Computed values

| crystal | symmetry | case | experiment | functional | result |
|---|---|---|---|---|---|
| Cu3Au-type Pt$_{3}$Sn | - | - | formation enthalpy = -200 kJ/mol (give or take 0.022, at 298 K, by direct calorimetry) | DFT-r2SCAN | formation energy -0.39 eV per atom |
| HgSbSe2 | R-3m | on the lattice of HgSbS2 | - | DFT-PBEsol | D(E) averaged from about 0.2 eV below to about 0.2 eV above E$_{F}$ 0.452 states/eV per atom; mean Fermi velocity ⟨v$_{F}$⟩ 7.842 10⁵ m/s |
| NbSeTe | P-3m1, no. 164 | - | - | PBE+D3(BJ) | wavenumber of the lowest-lying optical phonon at the Brillouin zone centre (negative if imaginary) 23.16 cm⁻¹ |
| KS3I | R3m | - | - | MACE-MPA-0 (machine-learned potential) | V/N 37.1 Å³ per atom |
| In$_{4}$Al$_{2}$P$_{3}$As$_{3}$ | Pmm2, no. 25 | under biaxial strain of -2% in the (001) plane | - | PET-OMat-S (machine-learned potential) | V/N 25.3 Å³ per atom |
| hafnium vanadium oxide (HfVO$_{4}$) | Cmmm, no. 65 | -1.5% [001] uniaxial strain | - | DFT-r2SCAN | magnetization M 0.17 μB/atom |
| AlGaNAs | Pmm2 | - | - | DFT-PBE | formation energy -0.33 eV per atom |
| ordered Sr$_{0.25}$Ca$_{0.75}$Si$_{2}$ | C222, no. 21 | -3.6% [010] uniaxial strain | - | PET-OMat-S (machine-learned potential) | elastic strain energy 14.28 meV per atom; longitudinal stress in uniaxial tension (+) or compression (−) -5.976 GPa |
| potassium tantalum niobium oxide (K$_{2}$TaNbO$_{6}$) | R3m, no. 160 | +4.5% biaxial strain in (0001), no Poisson relaxation | - | PET-OMAD-S (machine-learned potential) | elastic strain energy 46.13 meV per atom; mean in-plane stress (negative in compression) 11.03 GPa |
| magnesium gallium indium oxide (Mg$_{2}$GaIn$_{3}$O$_{8}$) | R-3m, no. 166 | - | - | DFT-r2SCAN | hole eff. mass (directional harmonic avg.) 1.360 m0 |
| Ti-Co-Cu compound Ti$_{2}$CoCu | Pm, no. 6 | - | - | DFT-PBE | theoretical energy gap 0.00 eV |
| Ga5BN4As2 | P3m1 | - | - | DFT-PBEsol | V/N 13.4 Å³ per atom |